Calculated properties

orthorhombic intermetallic Zr6Co2Zn (No. 71) was studied in r²SCAN, where its theoretical Eg equals 0.00 eV.

Within HSE, MgMn3CrO8 (C2/m) is found to have a theoretical Eg of 1.82 eV.

tetragonal intermetallic Ca2PdPt4Ga3 (No. 115) was studied in r²SCAN, where its theoretical Eg equals 0.00 eV.

Within HSE, rhombohedral strontium europium iridium oxide (Sr3EuIrO6) (No. 167) is found to have a theoretical Eg of 1.65 eV.

Within HSE, orthorhombic Al1 H1 S1 (No. 58) is found to have a theoretical Eg of 4.40 eV.

monoclinic potassium scandium bromide (K3ScBr6) (No. 14) was studied in r²SCAN+rVV10, where its theoretical Eg equals 3.79 eV.

hexagonal Mo1 S2 Se2 W1 (No. 187) was studied in HSE, where its theoretical Eg equals 1.26 eV. In the lab, Mo1 S2 Se2 W1 (alloy, P63/mmc) shows an optical gap of 1.74 eV (nanostructure, UV-Vis absorbance).

trigonal S1 Sr3 Te2 (No. 164) was studied in r²SCAN+rVV10, where its theoretical Eg equals 2.00 eV.

alpha-iodic acid was studied in HSE, where its theoretical Eg equals 4.46 eV.

Ca2GeSe4 (Pnma) was studied in HSE, where its theoretical Eg equals 2.77 eV.

Within HSE, trigonal cesium rubidium zirconium chloride (CsRbZrCl6) (No. 163) is found to have a theoretical Eg of 5.07 eV.

Within HSE, monoclinic lithium plutonium tin selenide (Li2PuSn3Se6) (No. 12) (remark: HSE06 closes the semilocal gap, though in our runs on magnetic salts it nearly always widened so narrow a gap, so its electrons may have settled in another state) is found to have a theoretical Eg of 0.00 eV.